First-principles data

With r²SCAN, we obtain for La4CuO7 in C2/m a lattice parameter a of 13.34 Å, a b of 4.050 Å, a lattice parameter c of 9.204 Å, a crystallographic density Dx of 6.684 g/cm³, an average nearest-neighbor distance of 2.200 Å and a ∠(a, c) of the conventional cell of 133.1 °. Calculations on RbAuI4O12 in C2 with HSE yield a lattice parameter a of 13.76 Å, a b of 5.732 Å, a lattice parameter c of 8.349 Å, a crystallographic density Dx of 5.210 g/cm³, an average nearest-neighbor distance of 1.873 Å and a ∠(a, c) of the conventional cell of 108.1 °. Measurements on it find a = 13.538, b = 5.474, c = 8.394 Å (single crystal, 293 K, single-crystal X-ray diffraction, on the paper's own axes). With r²SCAN, we obtain for Pd2Nb5 in #139 a lattice parameter a of 3.302 Å, a lattice parameter c of 22.02 Å, a crystallographic density Dx of 9.370 g/cm³ and an average nearest-neighbor distance of 2.777 Å. Calculations on C5H4F2OS2 in #15 (+0.5% biaxial strain in the (100) plane) with HSE06+D3 yield a lattice parameter a of 13.92 Å, a b of 7.836 Å, a lattice parameter c of 7.357 Å, a crystallographic density Dx of 1.624 g/cm³, an average nearest-neighbor distance of 1.281 Å and a shortest bond length from H to its first coordination sphere of 1.087 Å. Calculations on AuYOSe in #67 with HSE yield a lattice parameter a of 5.599 Å, a b of 5.628 Å, a lattice parameter c of 9.536 Å, a crystallographic density Dx of 8.418 g/cm³ and an average nearest-neighbor distance of 2.385 Å. Calculations on BiAgSrBa in #216 (-2% biaxial strain in the (111) plane) with r²SCAN yield a lattice parameter a of 8.176 Å, a crystallographic density Dx of 6.591 g/cm³, an average nearest-neighbor distance of 3.501 Å, a shortest bond length from Sr to its first coordination sphere of 3.487 Å, a maximum distance from Sr to its first-shell neighbors of 3.699 Å and an out-of-plane strain normal to (111) of 1.896 %. With HSE, we obtain for Ge4SPoTe2 in #42 (+2.4% biaxial strain in the (001) plane) a lattice parameter a of 8.381 Å, a b of 12.11 Å, a lattice parameter c of 8.753 Å, a crystallographic density Dx of 5.884 g/cm³, an average nearest-neighbor distance of 2.668 Å and a shortest bond length from Po to its first coordination sphere of 3.019 Å. With HSE, we obtain for Li2C2N2SeS in #1 a lattice parameter a of 4.329 Å, a b of 6.022 Å, a lattice parameter c of 7.411 Å, a crystallographic density Dx of 1.653 g/cm³ and an average nearest-neighbor distance of 1.494 Å.